Relaxed structures from a DFT study of Bi on Ga's site in GaAs (F-43m)

They can include metastable forms and reference structures, such as a clean host or a free molecule. Learned potentials proposed many of the starting structures, and made any amorphous part.

A periodic cell (As27BiGa26), relaxed in r2SCAN with forces of up to 0.20 eV/Å left:
54
Lattice="-8.502 0 8.502 0 8.502 8.502 -8.502 8.502 0" pbc="T T T"
Ga -2.831 2.85 0.033
Bi -8.36 8.416 0.143
Ga -5.679 2.875 2.823
Ga -2.916 0.016 2.906
Ga -0.032 2.903 2.897
Ga -8.528 5.654 2.874
As -7.093 7.105 4.242
As -4.247 4.263 4.254
As -9.931 9.921 4.263
Ga -5.596 0.018 5.587
Ga -8.468 2.85 5.671
Ga -2.824 2.852 5.676
Ga -11.319 5.666 5.684
Ga -5.665 5.693 5.656
Ga -8.499 8.518 5.674
Ga -2.804 8.484 5.697
Ga -5.658 11.331 5.679
As -7.073 4.287 7.086
As -9.913 7.1 7.091
As -4.247 7.085 7.103
As -12.739 9.923 7.072
As -7.08 9.927 7.098
As -9.908 12.774 7.099
Ga -5.602 2.906 8.469
Ga -14.127 5.651 8.475
Ga -8.493 5.695 8.51
Ga -11.33 8.519 8.505
Ga -5.659 8.514 8.511
Ga -8.495 11.351 8.509
Ga -11.358 14.15 8.519
As -9.917 4.287 9.929
As -12.761 7.104 9.91
As -7.073 7.101 9.931
As -9.907 9.928 9.925
As -4.259 9.939 9.937
As -12.739 12.752 9.93
As -7.094 12.802 9.909
As -15.374 10.219 10.127
As -10.166 15.457 10.142
Ga -11.347 5.693 11.338
Ga -5.677 5.657 11.331
Ga -8.494 8.514 11.344
Ga -11.325 11.332 11.348
Ga -14.128 8.523 11.378
As -7.067 9.938 12.745
As -9.901 7.084 12.757
As -12.711 9.907 12.795
As -15.58 12.75 12.769
As -9.904 12.731 12.788
As -12.75 15.55 12.758
Ga -16.989 14.152 14.151
As -15.361 15.459 15.345
As -9.958 10.013 15.548
As -12.717 12.73 15.598

A periodic cell (As27BiGa26, charge -1, atomic moments summing to 0.6 μB), relaxed in r2SCAN:
54
Lattice="-8.502 0 8.502 0 8.502 8.502 -8.502 8.502 0" pbc="T T T"
Ga -5.685 2.913 2.822
Ga -2.883 0.155 2.903
Ga -8.49 5.663 2.886
As -4.239 4.308 4.245
As -7.075 7.124 4.237
As -9.893 10.007 4.264
Ga -5.597 0.048 5.624
Ga -8.482 2.788 5.729
Ga -2.813 2.911 5.686
Ga -5.68 5.699 5.671
Ga -8.502 8.532 5.654
As -7.072 4.256 7.088
As -9.912 7.101 7.064
As -4.246 7.117 7.074
As -7.07 9.95 7.071
As -12.737 9.97 7.075
As -9.872 12.834 7.074
Ga -14.094 5.674 8.432
Ga -11.3 2.853 8.491
Ga -8.485 5.694 8.488
Ga -2.861 5.683 8.482
Ga -11.321 8.538 8.477
Ga -5.659 8.531 8.501
Ga -14.214 11.297 8.521
Ga -8.489 11.373 8.485
Bi -8.793 16.326 8.653
As -9.903 4.283 9.916
As -12.748 7.124 9.894
As -7.059 7.101 9.92
As -15.659 9.89 9.854
As -9.902 9.951 9.906
As -4.267 9.993 9.912
As -12.788 12.696 9.861
As -7.077 12.831 9.876
As -10.565 15.093 10.574
Ga -8.458 2.846 11.288
Ga -11.318 5.726 11.318
Ga -8.476 8.538 11.324
Ga -14.198 8.562 11.288
Ga -11.334 11.363 11.331
Ga -14.112 14.172 11.31
As -9.89 7.121 12.75
As -12.739 9.908 12.729
As -7.058 9.954 12.748
As -15.551 12.741 12.698
As -9.86 12.668 12.811
As -12.738 15.623 12.756
Ga -8.424 5.676 14.096
Ga -14.142 11.344 14.138
Ga -11.304 14.164 14.126
Ga -11.313 8.544 14.178
As -15.391 15.527 15.398
As -9.9 9.902 15.636
As -12.701 12.732 15.56

A periodic cell (As27BiGa26, charge -1, atomic moments summing to 0.6 μB), relaxed in r2SCAN with forces of up to 0.13 eV/Å left:
54
Lattice="-8.502 0 8.502 0 8.502 8.502 -8.502 8.502 0" pbc="T T T"
Bi -7.969 7.992 0.527
Ga -0.064 2.908 2.85
As -4.288 4.304 4.213
As -7.128 7.12 4.234
As -9.971 9.947 4.231
Ga -2.865 2.89 5.636
Ga -5.705 5.716 5.645
Ga -8.539 8.533 5.652
As -12.771 9.949 7.035
As -7.108 4.277 7.051
As -9.946 7.099 7.058
As -4.27 7.11 7.072
As -7.111 9.944 7.067
As -9.944 12.805 7.063
Ga -5.65 2.91 8.439
Ga -8.524 5.683 8.48
Ga -2.909 5.66 8.492
Ga -11.353 8.532 8.466
Ga -5.693 8.519 8.488
Ga -8.529 11.37 8.475
As -9.952 4.277 9.895
As -12.771 7.117 9.875
As -7.103 7.091 9.902
As -9.937 9.944 9.893
As -4.296 9.962 9.899
As -12.763 12.741 9.908
As -7.134 12.83 9.87
As -15.375 10.231 10.129
As -10.227 15.431 10.144
Ga -11.358 5.716 11.298
Ga -5.696 5.655 11.31
Ga -8.517 8.519 11.312
Ga -5.723 11.405 11.281
Ga -14.137 8.532 11.369
Ga -2.959 8.549 11.366
Ga -11.351 11.336 11.35
Ga -8.58 14.138 11.394
As -9.931 7.109 12.735
As -7.106 9.962 12.71
As -15.6 12.739 12.744
As -12.777 15.569 12.73
As -12.693 9.895 12.812
As -9.918 12.678 12.821
Ga -5.636 8.55 14.046
Ga -8.515 5.658 14.097
Ga -8.539 11.249 14.246
Ga -14.157 11.335 14.154
Ga -11.351 14.145 14.153
Ga -11.244 8.545 14.263
As -15.357 15.427 15.279
As -12.683 12.675 15.586
As -9.74 9.771 15.769
Ga -14.11 14.132 16.923
Ga -11.261 11.247 16.967
